DFT results

compound; space group; measured; functional; remark; result
FeGe2Te3; Cm; -; DFT (r2SCAN); -; "maximum local moment m_max 3.33 Bohr magnetons; saturation magnetization 0.00 T; energy gain of the FM state over the most stable alternative spin configuration -27 meV per magnetic atom"
tetragonal Ni3Bi; I4/mmm; -; DFT (r2SCAN); -; "maximum local moment m_max 1.01 Bohr magnetons; saturation magnetization 0.00 T; magnitude of the spin polarization at the Fermi level 0.0 %; energy gain of the FM state over the most stable alternative spin configuration -2 meV per magnetic atom"
orthorhombic VO2; Pnma; -; DFT (PBE); -; "maximum local moment m_max 0.77 Bohr magnetons; saturation magnetization 0.29 T; magnitude of the spin polarization at the Fermi level 100 %; energy gain of the FM state over the most stable alternative spin configuration 0.0 meV per magnetic atom"
tetragonal Cr5MnAs2; P-4m2; -; DFT (PBE); -; "maximum local moment m_max 1.10 Bohr magnetons; saturation magnetization 0.09 T; magnitude of the spin polarization at the Fermi level 15 %"
orthorhombic CoNi4As2; Pnnm; -; DFT (r2SCAN); -; "maximum local moment m_max 1.87 Bohr magnetons; saturation magnetization 0.00 T; magnitude of the spin polarization at the Fermi level 0.0 %; energy gain of the FM state over the most stable alternative spin configuration -18 meV per magnetic atom"
orthorhombic Ti3CoB2; Pmm2; -; DFT (r2SCAN); -; "maximum local moment m_max 1.37 Bohr magnetons; saturation magnetization 0.10 T; magnitude of the spin polarization at the Fermi level 29 %; energy gain of the FM state over the most stable alternative spin configuration 1 meV per magnetic atom"
monoclinic LiMg3MoO5; P2; -; r2SCAN+U; -; "maximum local moment m_max 1.65 Bohr magnetons; saturation magnetization 0.00 T"
triclinic CoHF3·H2O; P1; -; DFT (r2SCAN); -; "maximum local moment m_max 2.57 Bohr magnetons; saturation magnetization 0.00 T; energy gain of the FM state over the most stable alternative spin configuration -43 meV per magnetic atom"
cubic Co2NbIn; Fm-3m; -; DFT (r2SCAN); -; "maximum local moment m_max 1.23 Bohr magnetons; saturation magnetization 0.40 T; magnitude of the spin polarization at the Fermi level 95 %; energy gain of the FM state over the most stable alternative spin configuration 29 meV per magnetic atom"
rhombohedral Mn3Mo3O8; R3m; -; DFT (r2SCAN); -; "maximum local moment m_max 4.05 Bohr magnetons; saturation magnetization 0.00 T; energy gain of the FM state over the most stable alternative spin configuration -79 meV per magnetic atom"
hexagonal Gd2C; P63/mmc; Gd2C (anti-CdCl2-type layered rhombohedral, R-3m): saturation moment per atom = 5.2 μB (single crystal, 2 K, vibrating sample magnetometry); DFT (PBE); -; "maximum local moment m_max 6.94 Bohr magnetons; saturation magnetization 2.47 T; magnitude of the spin polarization at the Fermi level 37 %; energy gain of the FM state over the most stable alternative spin configuration 4 meV per magnetic atom"
CeAu2Sn; Fm-3m; -; DFT (r2SCAN); -; "maximum local moment m_max 0.92 Bohr magnetons; saturation magnetization 0.00 T; magnitude of the spin polarization at the Fermi level 0.0 %; energy gain of the FM state over the most stable alternative spin configuration -12 meV per magnetic atom"
cubic KFe3Nb4O12; Im-3; -; r2SCAN+U; the magnetic order is undecided; "maximum local moment m_max 3.43 Bohr magnetons; saturation magnetization 0.00 T; magnitude of the spin polarization at the Fermi level 0.0 %; energy gain of the FM state over the most stable alternative spin configuration -1 meV per magnetic atom"
HfMnSb; P63/mmc; -; DFT (r2SCAN); -; "maximum local moment m_max 3.60 Bohr magnetons; saturation magnetization 0.62 T; magnitude of the spin polarization at the Fermi level 52 %; energy gain of the FM state over the most stable alternative spin configuration 23 meV per magnetic atom"
hexagonal FeCoP; P-62m; -; DFT (r2SCAN); the magnetic order is undecided; "maximum local moment m_max 2.24 Bohr magnetons; saturation magnetization 0.80 T; magnitude of the spin polarization at the Fermi level 54 %; energy gain of the FM state over the most stable alternative spin configuration 4 meV per magnetic atom"
orthorhombic Li2CrH7; Imm2; -; DFT (r2SCAN); -; "maximum local moment m_max 0.74 Bohr magnetons; saturation magnetization 0.00 T; energy gain of the FM state over the most stable alternative spin configuration -18 meV per magnetic atom"
TlVMoCl6; P3m1; -; r2SCAN+U; -; "maximum local moment m_max 2.52 Bohr magnetons; saturation magnetization 0.26 T"
CuClF; P21; -; DFT (r2SCAN); -; "maximum local moment m_max 0.63 Bohr magnetons; saturation magnetization 0.00 T; energy gain of the FM state over the most stable alternative spin configuration -56 meV per magnetic atom"
Cr2VS3; P63/mcm; -; DFT (r2SCAN); -; "maximum local moment m_max 3.40 Bohr magnetons; saturation magnetization 0.00 T; magnitude of the spin polarization at the Fermi level 0.0 %; energy gain of the FM state over the most stable alternative spin configuration -156.6 meV per magnetic atom"
triclinic TlPdSb2O8; P-1; -; DFT (r2SCAN); -; "maximum local moment m_max 0.56 Bohr magnetons; saturation magnetization 0.00 T; energy gain of the FM state over the most stable alternative spin configuration -24 meV per magnetic atom"
orthorhombic VOF2; Fdd2; -; DFT (r2SCAN); -; "maximum local moment m_max 0.73 Bohr magnetons; saturation magnetization 0.18 T; energy gain of the FM state over the most stable alternative spin configuration 2 meV per magnetic atom"
orthorhombic CaPuF6; Amm2; -; DFT (r2SCAN); the magnetic order is undecided; "maximum local moment m_max 3.50 Bohr magnetons; saturation magnetization 0.47 T; energy gain of the FM state over the most stable alternative spin configuration 0.0 meV per magnetic atom"
cubic FeRuSb; F-43m; -; DFT (r2SCAN); -; "maximum local moment m_max 3.10 Bohr magnetons; saturation magnetization 0.64 T; magnitude of the spin polarization at the Fermi level 100 %; energy gain of the FM state over the most stable alternative spin configuration 87 meV per magnetic atom"
Al3CrO6; R-3c; -; r2SCAN+U; -; "maximum local moment m_max 2.39 Bohr magnetons; saturation magnetization 0.00 T; energy gain of the FM state over the most stable alternative spin configuration -30 meV per magnetic atom"
orthorhombic Ni(OH)2; Pmn21; Ni(OH)2 (beta, brucite type, P-3m1): ordered moment = 2 μB (powder, for Ni, neutron diffraction); hybrid DFT (HSE06); -; "maximum local moment m_max 1.71 Bohr magnetons; saturation magnetization 0.00 T; energy gain of the FM state over the most stable alternative spin configuration -22 meV per magnetic atom"
monoclinic Mn2ReCl7; C2; -; r2SCAN+rVV10; the magnetic order is undecided; "maximum local moment m_max 4.39 Bohr magnetons; saturation magnetization 0.00 T; energy gain of the FM state over the most stable alternative spin configuration -26 meV per magnetic atom"
rhombohedral Li2CrO3; R-3c; -; r2SCAN+U; -; "maximum local moment m_max 1.88 Bohr magnetons; saturation magnetization 0.50 T; magnitude of the spin polarization at the Fermi level 100 %; energy gain of the FM state over the most stable alternative spin configuration 20 meV per magnetic atom"
cubic Fe9Co17Si6; Fm-3m; -; DFT (r2SCAN); -; "maximum local moment m_max 3.18 Bohr magnetons; saturation magnetization 1.75 T; magnitude of the spin polarization at the Fermi level 60 %; energy gain of the FM state over the most stable alternative spin configuration 24 meV per magnetic atom"
cubic Mn2ZrSn; Fm-3m; -; r2SCAN+rVV10; -; "maximum local moment m_max 3.56 Bohr magnetons; saturation magnetization 1.01 T; magnitude of the spin polarization at the Fermi level 40 %; energy gain of the FM state over the most stable alternative spin configuration 64 meV per magnetic atom"
monoclinic Zr2FeP2; C2/m; -; DFT (r2SCAN); -; "maximum local moment m_max 1.44 Bohr magnetons; saturation magnetization 0.00 T; magnitude of the spin polarization at the Fermi level 0.0 %; energy gain of the FM state over the most stable alternative spin configuration -125.5 meV per magnetic atom"
tetragonal KNiO2; I-42d; -; DFT (r2SCAN); -; "maximum local moment m_max 0.71 Bohr magnetons; saturation magnetization 0.21 T"
monoclinic Li4CuTeO6; C2/m; -; DFT (r2SCAN); -; "maximum local moment m_max 0.65 Bohr magnetons; saturation magnetization 0.00 T; energy gain of the FM state over the most stable alternative spin configuration -20 meV per magnetic atom"